{"compound": "ZrSBr", "space_group": "F-43m", "method": "r2SCAN meta-GGA", "maximum on-site magnetic moment [μ_B]": 0.24, "magnetisation μ0M [T]": 0.00, "energy of the lowest non-ferromagnetic order relative to the ferromagnetic state [meV per magnetic atom]": -8}
{"compound": "SnHfO3(21-31)", "space_group": "R3m", "method": "r2SCAN meta-GGA", "γ_surf [J/m2]": 0.97}
{"compound": "LiGe", "space_group": "I4_1/amd", "method": "r2SCAN meta-GGA", "compression modulus [GPa]": 43}
{"compound": "rock-salt HgTe", "space_group": "Fm-3m", "method": "r²SCAN+rVV10", "formation energy per atom [eV per atom]": -0.07, "experiment": "HgTe (F-43m): formation enthalpy = -33.9 kJ/mol (298 K)"}
{"compound": "AlZnSbTe", "space_group": "Pmn2_1", "method": "r2SCAN meta-GGA", "magnetic moment per atom [Bohr magnetons per atom]": 0.00}
{"compound": "Rh2SrO4", "space_group": "P2_1/m", "method": "r2SCAN meta-GGA", "compression modulus [GPa]": 135}
{"compound": "WCsO3", "space_group": "Pm-3m", "method": "r2SCAN meta-GGA", "formation energy per atom [eV per atom]": -1.99}
{"compound": "Al2Zn4Te5", "space_group": "I4_1/amd", "method": "r²SCAN+rVV10", "magnetic moment per atom [Bohr magnetons per atom]": 0.00}
{"compound": "fergusonite NbLaO4", "space_group": "C2/c", "method": "HSE06 hybrid DFT", "calculated lowest direct bandgap [eV]": 5.43, "experiment": "band gap = 4.35 eV (monoclinic fergusonite, powder, UV-vis diffuse reflectance)"}
{"compound": "W4Ti", "space_group": "R-3m", "method": "r2SCAN meta-GGA", "shear modulus [GPa]": 113, "elastic modulus [GPa]": 299}
{"compound": "Rh2CuKO4", "space_group": "P-3m1", "method": "r²SCAN+U", "formation energy per atom [eV per atom]": -1.11}
{"compound": "NiO2", "space_group": "C2/m", "method": "r2SCAN meta-GGA", "mass per unit volume [g/cc]": 5.50, "cohesive energy Ec [eV per atom]": 4.29}
{"compound": "Al4Na11KF24", "space_group": "R3", "method": "r2SCAN meta-GGA", "static εr": 7.2}
{"compound": "Ga2GeO5", "space_group": "P-1", "system": "temperature: 300", "method": "Boltzmann equation in r²SCAN", "isotropic average of the lattice thermal conductivity tensor at 300 K (Boltzmann transport, r2SCAN meta-GGA) [W/(m·K)]": 9.72, "lowest directional κL at 300 K (r2SCAN) [W/(m·K)]": 8.20, "lattice thermal conductivity anisotropy ratio κ_max/κ_min at 300 K (BTE, r2SCAN)": 1.41, "average relative linewidth ⟨Γ/ω⟩ at 300 K from the r2SCAN phonon Boltzmann equation [%]": 1.68, "Wigner coherence term as a fraction of the total lattice thermal conductivity at 300 K (r2SCAN, Boltzmann transport) [%]": 6.32}
{"compound": "cubic GaP", "method": "a thermal average over PBEsol's bands (fitted to HSE06's, with spin-orbit coupling)", "conductivity effective mass of holes from the HSE06 band structure [mₑ]": 0.490}
{"compound": "TiSe", "space_group": "P6_3mc", "method": "HSE06 hybrid DFT", "magnetic moment per atom [Bohr magnetons per atom]": 0.00}
{"compound": "ordered FeSe1.5S0.5", "space_group": "Pm", "method": "G0W0 from r²SCAN", "onset of fast impact ionization (II) by conduction electrons in one-shot GW [eV]": 2.2, "one-shot GW band gap adopted for the impact-ionization rate calculation [eV]": 0.87, "fast impact ionisation onset E_onset for holes (G₀W₀) [eV]": 2.7, "G0W0 electron lifetime at 15 eV above the CBM [fs]": 0.51}
{"compound": "AlCdAgTeSe2", "space_group": "C222_1", "method": "r2SCAN meta-GGA", "compression modulus [GPa]": 50}
{"compound": "Al3FeMg2O8", "space_group": "Imm2", "method": "r²SCAN+U", "shear modulus [GPa]": 111, "elastic modulus [GPa]": 282}
{"compound": "AlHoB4", "space_group": "Cmmm", "method": "phonons alone in PBEsol, at 300 K", "electronic mean free path ℓ at T = 300 K [nm]": 24.0}
{"compound": "SnAu2Y2", "space_group": "P4_2/mnm", "method": "r2SCAN meta-GGA", "magnetic moment per atom [Bohr magnetons per atom]": 0.00}
{"compound": "Ni2Sr3O6", "space_group": "R-3c", "system": "temperature: 300", "method": "r²SCAN+U", "remark": "without scattering by spins", "maximum directional κL at 300 K from the r2SCAN+U phonon Boltzmann transport equation [W/(m·K)]": 5.52, "κl,avg (300 K, isotopically pure, BTE, r²SCAN+U) [W/(m·K)]": 4.99, "BTE-calculated LTC along the a axis at 300 K using r2SCAN+U [W/(m·K)]": 4.69, "κ_lat,b (300 K, BTE, r²SCAN+U) [W/(m·K)]": 4.69, "r²SCAN+U Boltzmann transport lattice thermal conductivity κ_lat along [001] at 300 K [W/(m·K)]": 5.52}
{"compound": "ScYTe2Se2", "space_group": "P-1", "system": "temperature: 300", "method": "Boltzmann equation in PET-MAD, on a structure that the potential relaxed and DFT didn't", "coherence fraction κC/κL at 300 K (MLIP, BTE) [%]": 22.97, "fractional four-phonon scattering rate Γ4/Γ_tot of heat-carrying phonons at 300 K from the Boltzmann transport equation (BTE) using an ML interatomic potential [%]": 7.5, "cutoff MFP giving half of the total lattice thermal conductivity at 300 K by the BTE with a machine-learned force field [nm]": 15.0, "lattice thermal conductivity along the a axis at 300 K from the Boltzmann transport equation with a machine learning interatomic potential [W/(m·K)]": 1.01, "lattice contribution to the thermal conductivity along b at 300 K (Boltzmann transport, ML interatomic potential) [W/(m·K)]": 1.18, "c-axis lattice thermal conductivity at 300 K from the Boltzmann transport equation with a machine-learned potential [W/(m·K)]": 1.17}
{"compound": "delta-GeS2", "space_group": "I4_1/acd", "method": "TASK", "calculated direct–fundamental bandgap difference (TASK) [eV]": 0.01}
{"compound": "Fe8K5S10", "space_group": "I4/m", "method": "r2SCAN meta-GGA", "remark": "the magnetic order is undecided", "maximum on-site magnetic moment [μ_B]": 3.18, "magnetisation μ0M [T]": 0.02, "energy of the lowest non-ferromagnetic order relative to the ferromagnetic state [meV per magnetic atom]": -148}
{"compound": "W5B4C3", "space_group": "R3m", "method": "r2SCAN meta-GGA", "magnetic moment per atom [Bohr magnetons per atom]": 0.00}
{"compound": "V5TaC4", "space_group": "C2/m", "method": "r2SCAN meta-GGA", "mean imaginary relative permittivity ε″ due to interband transitions in the 800–2500 nm range": 41.5, "average C_abs/V of a small sphere in water (λ = 700–1350 nm) [μm² per μm³]": 4.6, "average C_abs/V of a small sphere in water (λ = 400–700 nm) [μm² per μm³]": 13.3}
{"compound": "MoWTe2Se2", "space_group": "P-6m2", "method": "DD-RSH-CAM with spin-orbit coupling", "calculated bandgap energy [eV]": 0.90}
{"compound": "AlGa12Os4", "space_group": "C2/m", "method": "r2SCAN meta-GGA", "formation energy per atom [eV per atom]": -0.17}
{"compound": "MoPb3O6(100)", "space_group": "Pnma", "method": "r2SCAN meta-GGA", "valence band maximum below the vacuum level [eV]": 7.11}
{"compound": "SbSiTe3", "space_group": "R-3", "method": "HSE06+D3", "calculated lowest direct bandgap [eV]": 0.71, "mass per unit volume [g/cc]": 5.94, "E_hull (compound itself excluded from the hull) [meV atom⁻¹]": -22, "experiment": "band gap = 0.6 eV (powder, optical absorption edge)"}
{"compound": "Ti3GaC2", "space_group": "P63/mmc", "method": "r²SCAN with the coupling to phonons", "Sommerfeld coefficient γ (r2SCAN, SOC-corrected where applicable) [mJ/(mol K²)]": 4.82}